Simulation summary

MgZn₂Te₃ in No. 115 by HISS+SOC => calculated smallest direct gap 2.502 eV
Sb₆O₈S in No. 148 by DFT (LDA) => formation energy -1.20 eV per atom
Ir₂CoAl₃ in No. 164 by DFT-HSE06 => calculated band gap 0.00 eV
KLuRuH₆ in No. 216 by DFT-PBEsol (remark: without LO-TO splitting) => highest zone-center phonon frequency 1802 cm⁻¹
MgZr₄Zn in No. 123 by DFT-HSE06 => calculated band gap 0.00 eV
Ti₂In in No. 63, (001) biaxial strain, ε = -0.75% by DFT-r2SCAN => lattice constant a 3.110 Å, lattice constant b 14.44 Å, lattice constant c 4.858 Å, density 6.410 g/cm³, mean distance to the nearest neighbour 2.793 Å, shortest distance from In to its first shell of neighbours 2.857 Å
Cd₂Hg₃STe₄ in No. 160 by r²SCAN0 => calculated band gap 0.97 eV
ScZrRuCo in No. 216 by WC => density of states within about 0.2 eV of the Fermi level 0.511 states/eV per atom, mean Fermi velocity 3.464 10⁵ m/s
FrCs₃Br₄ in No. 65, (010) biaxial strain, ε = -2.25% by DFT-PBEsol => lowest optical phonon at the zone centre (negative if imaginary) 22.14 cm⁻¹, mean electronic relative permittivity 2.746, long-wavelength refractive index (mean over directions) 1.657
Cd₂Hg₃Zn₃Se₈ in No. 156 by DFT-r2SCAN (remark: doubtful) => lattice thermal conductivity along the c axis at 300 K 0.405 W/(m K)
orthorhombic lanthanum lutetium oxide, uniaxial [100] strain of -1% by DFT-r2SCAN => energy relative to the unstrained cell 0.903 meV/atom, uniaxial stress, positive in tension -1.971 GPa
Cu₂Al₂Se₃Te in No. 5 by DFT-PBEsol => volume 22.6 Å³ per atom
scandium orthotantalate in No. 141 by DFT-r2SCAN => formation energy -3.29 eV per atom
AgRuGa in No. 47 by SevenNet-l3i5 (machine-learned potential) => bulk modulus 122 GPa
NiTaO₄ in No. 119 by vdW-DF-cx => formation energy -2.12 eV per atom
Ca₃Zn₂Ga in No. 123, (100) biaxial strain, ε = -1% by DFT-r2SCAN => lattice constant c 10.99 Å, density 3.687 g/cm³, mean distance to the nearest neighbour 3.143 Å, shortest distance from Ga to its first shell of neighbours 3.153 Å, longest distance from Ga to its first shell of neighbours 3.153 Å, strain normal to the (100) plane 0.907 %
hexagonal boron nitride, uniaxial ε_[11̄00] = +3.6%, ε⊥ = 0 by rev-vdW-DF2 => energy relative to the unstrained cell 29.81 meV/atom, uniaxial stress, positive in tension 28.96 GPa
ZnSnBi₂ in No. 122, uniaxial [001] strain of +1.5% by DFT-r2SCAN => lowest optical phonon at the zone centre (negative if imaginary) 31.41 cm⁻¹
ScZrZn6 in P-6m2 by r²SCAN+D3(BJ)-ATM => formation energy -0.33 eV per atom
BaRhGeSi₂ in No. 107 by DFT-r2SCAN => density of states within about 0.2 eV of the Fermi level 0.391 states/eV per atom, Drude plasma energy (mean over directions) 3.958 eV, Drude plasma energy (in the basal plane) 3.957 eV, Drude plasma energy (along c) 3.961 eV, resistivity times mean free path, ρλ (mean over directions) 19.14 10⁻¹⁶ Ω m², resistivity times mean free path, ρλ (in the basal plane) 18.48 10⁻¹⁶ Ω m²
SrCa₃Ag₆Ga₂ in No. 160 by r²SCAN+SOC => volume 21.9 Å³ per atom
Mn₂FeIn in No. 216 by DFT-PBEsol (remark: not the ground state) => net magnetic moment 1.75 μB per atom
Li₂HgPbO₄ in No. 121 by SevenNet-0 (machine-learned potential) (remark: doubtful: it relaxed to a cell whose proportions differ from the given one's by over 8%) => elastic constant C44 28.74 GPa, Poisson's ratio (Hill average) 0.341, longitudinal speed of sound in a polycrystal 3.423 km/s, transverse speed of sound in a polycrystal 1.680 km/s, elastic Debye temperature 230.8 K
Ga₂AlInAs₃Sb in No. 8, (100) biaxial strain, ε = -1% by HSEsol+SOC => volume 24.6 Å³ per atom
PdNiGa in P4/nmm by DFT-PBEsol (remark: without LO-TO splitting) => highest zone-center phonon frequency 272 cm⁻¹
FeAu₃ in No. 139 by DFT-r2SCAN => lowest optical phonon at the zone centre (negative if imaginary) 74.50 cm⁻¹
ScHfZr₃ in No. 8 by PET-OMat-S (machine-learned potential) => volume 23.1 Å³ per atom
beta-mercury(II) sulfide in No. 216, uniaxial [001] strain of -1% by DFT-HSE06 => volume 26.0 Å³ per atom [lab value: unstrained HgS (F-43m): volume = 25.05 Å³/atom (diffraction)]
BiAsSe₃ in No. 160, P = 3 GPa by BLYP+D3(BJ) => volume 24.4 Å³ per atom
HfRhBi in No. 216 by DFT (LDA) => lowest optical phonon at the zone centre (negative if imaginary) 140.0 cm⁻¹
Ni₆Ga₄AlSi in No. 139 by DFT-r2SCAN => lowest optical phonon at the zone centre (negative if imaginary) 99.45 cm⁻¹
MgRuPtAl in F-43m by PET-OMat-S (machine-learned potential) (remark: without LO-TO splitting) => highest zone-center phonon frequency 335 cm⁻¹